DFT results

We ran LDA on NiCr3Li4O8 (#166) (remark: not the ground state) and found that its ΔH_f is -2.19 eV atom⁻¹.
We ran PBE on ordered Mo0.5W0.5O3 (#38) (-0.8% (001) biaxial strain) (remark: doubtful: the result may have an error that comes from the set-up or the analysis) and found that its effective mass of electrons is 0.47 m₀.
When Ga4In3As7 (#160) is calculated with PET-MAD-S 1.6 (machine-learned potential), the ΔH_f is -0.39 eV atom⁻¹.
When ordered Mo0.5W0.5S2 (#12) (-0.5% (100) biaxial strain) is calculated with MACE-MPA-0+D3(BJ) (machine-learned potential), the volume is 17.8 A^3/atom.
We ran MACE-MPA-0 (machine-learned potential) on AuTlTe2 (I-4m2) (-1.5% biaxial strain in the (001) plane) and found that its wavenumber of the lowest-lying optical phonon at the Brillouin zone centre (negative if imaginary) is 25.91 1/cm.
We ran PET-OMat-S (machine-learned potential) on PdP2 (#15) (ε_biax = +1.5% in the (001) plane, all other strains zero) and found that its elastic strain energy is 6.602 meV/atom and its direction-averaged in-plane stress σ_ip (positive for tension) is 3.949 GPa.
When ThBiSe (P4/nmm) is calculated with PBEsol, the electronic DOS in a window of about ±0.2 eV centered on the Fermi energy is 0.504 states/eV per atom.
We ran r²SCAN on ZrNbSr2O6 (#123) (remark: without LO-TO splitting) and found that its highest optical phonon frequency at Γ is 721 1/cm.
When Ca3CTe (#221) is calculated with PBEsol+D3(BJ), the ΔH_f is -0.64 eV atom⁻¹.
When TiSnPb2O6 (#160) is calculated with PBE (remark: doubtful), the effective mass of electrons is 0.97 m₀.
We ran PBE on an atomically thin sheet of GeSSe (+1.5% in-plane biaxial strain) (remark: without LO-TO splitting) and found that its highest optical phonon frequency at Γ is 354 1/cm.
We ran PBE on TiHfN (#31) and found that its volume is 14.0 A^3/atom.
When Mn2Sc2N3Cl3 (#187) is calculated with HSE06, the net magnetization is 0.72 μB per atom.
When cubic perovskite TiSrO3 (+3% strain along [111], no Poisson relaxation) is calculated with PBEsol, the hole effective mass m_h* harmonically averaged over directions is 1.174 m₀, the elastic strain energy is 10.39 meV/atom and the σ (uniaxial, tension positive) is 9.322 GPa.
We ran PET-MAD-S 1.6 (machine-learned potential) on Al5InAs6 (#25) and found that its bulk modulus B is 65 GPa.
We ran r²SCAN on Hf2ZrBa3O9 (#123) and found that its c33 is 332.8 GPa and its c44 is 96.22 GPa.
We ran PBEsol on SnTa3S6 (#193) (-1.6% (11-20) biaxial strain) and found that its elastic strain energy is 5.364 meV/atom and its direction-averaged in-plane stress σ_ip (positive for tension) is -2.570 GPa.
We ran rev-vdW-DF2 on ordered W0.75Mo0.25Se2 (#25) and found that its hole effective mass m_h* harmonically averaged over directions is 0.918 m₀.
We ran optB88-vdW on WC-type TaC (P-6m2) and found that its volume is 11.6 A^3/atom. Measurements on TaC (Fm-3m) find a volume of 11.04 Å³/atom (diffraction).
We ran MACE-MPA-0 (machine-learned potential) on LiAg2Sn (Pm-3m) and found that its volume is 18.6 A^3/atom. Measurements on LiAg2Sn (Fm-3m) find a volume of 17.90 Å³/atom (293 K, diffraction).
When rutile VO2 (-1.2% (001) biaxial strain) is calculated with PBE, the volume is 9.8 A^3/atom. Experiment gives unstrained VO2 (P42/mnm) a volume of 9.77 Å³/atom (diffraction).
We ran PBEsol on GeSi5 (P3m1) (at 1 GPa) and found that its theoretical min. direct gap is 1.141 eV.
When SnZrSr2O6 (#123) (pressure: 9 GPa) is calculated with GW (G0W0 from PBE), the theoretical min. direct gap is 4.880 eV.
We ran PBEsol on Zn6SeTe5 (#156) (+2% strain along [1-100], no Poisson relaxation) and found that its theoretical bandgap is 0.61 eV.
When Tl2BiSbTe4 (C2/m) (+1.5% uniaxial strain along [100]) is calculated with PBE, the volume is 35.5 A^3/atom.
When ordered PtS0.5Se1.5 (#8) (-1.6% (100) biaxial strain) is calculated with PBE+D3(BJ), the volume is 19.0 A^3/atom.
When In4CdAs4O (#160) is calculated with r²SCAN, the theoretical bandgap is 0.00 eV.
We ran PBE+D3 on BiCdO2Cl (#11) (uniaxial strain ε = +1% along [001]) and found that its effective mass of electrons is 0.67 m₀.
We ran PBEsol on CuCoLi2O4 (#119) and found that its net magnetization is 0.15 μB per atom.
We ran PBEsol on an atomically thin sheet of PtSnSe4 (+2.25% in-plane biaxial strain) and found that its CBM depth below vacuum is 4.69 eV.
We ran SevenNet-0 (machine-learned potential) on alpha-Co (#194) and found that its wavenumber of the lowest-lying optical phonon at the Brillouin zone centre (negative if imaginary) is 134.4 1/cm.
We ran LDA on Bi2SnPb (#160) (pressure: 4 GPa) and found that its volume is 28.9 A^3/atom.